First-principles data

The (110) surface of VPt4 (space group I4/m) (4.3 Å film) was studied in HSE, where its calculated electronic band gap equals 0.00 eV. The (311) face of elemental silicon (Si) (9.8 Å film, hydrogen-capped) was studied in HISS, where its calculated electronic band gap equals 2.24 eV. Experimentally, bulk Si (diamond cubic, Fd-3m) has a band gap of 1.12 eV (300 K, absorptance spectroscopy with Tauc analysis). Within HSE12s, the (100) face of Nb2NiGe2 (niobium nickel germanide) (space group C2/m) (8.6 Å film) is found to have a calculated electronic band gap of 0.00 eV. Within HSE, CaMnNiP2 (calcium manganese nickel phosphide) (space group I-4m2) is found to have a calculated electronic band gap of 0.00 eV. The (001) face of gadolinium disulfide (GdS2) (space group P2_1/c) (3.9 Å film) was studied in HSE, where its calculated electronic band gap equals 3.40 eV. The (110) face of intermetallic Ru4Pt3 (space group I4/mmm) (7.6 Å film) was studied in HSE, where its calculated electronic band gap equals 0.00 eV. ordered Ca3Sn0.5Ge0.5O (space group Pmma) was studied in PBE0, where its calculated electronic band gap equals 1.06 eV. The (110) face of MgRuCoGe (magnesium ruthenium cobalt germanide) (space group F-43m) (18.8 Å film) was studied in r²SCAN, where its calculated electronic band gap equals 0.00 eV. Within HISS+SOC, an ultrathin sheet of Bi2S2Te (space group R-3m) (2 layers) is found to have a calculated electronic band gap of 0.66 eV. Within mBJ, SrCa2V2O8 (space group C2/m) is found to have a calculated electronic band gap of 4.29 eV. The (110) surface of Rb2Ni3S4 (space group Fmmm) (5.0 Å film) was studied in r²SCAN (remark: doubtful: the gap is so narrow that the bands may be crossed or inverted), where its calculated electronic band gap equals 0.12 eV. Within r²SCAN, ordered Al1.5In0.5Cu (space group Fmm2) is found to have a calculated electronic band gap of 0.00 eV. Within r2SCAN+SOC, the (010) surface of Pt2B (space group Pnnm) (5.6 Å film) is found to have a calculated electronic band gap of 0.00 eV. Within HSE, the (010) face of YAlN2 (yttrium aluminum nitride) (space group Pna2_1) (10.5 Å film) is found to have a calculated electronic band gap of 3.01 eV. intermetallic Y5Sc4In4 (space group I4/m) was studied in r²SCAN, where its calculated electronic band gap equals 0.00 eV. A (001) surface slab of intermetallic HfAg (about 13 Å thick) was studied in LDA, where its calculated electronic band gap equals 0.00 eV.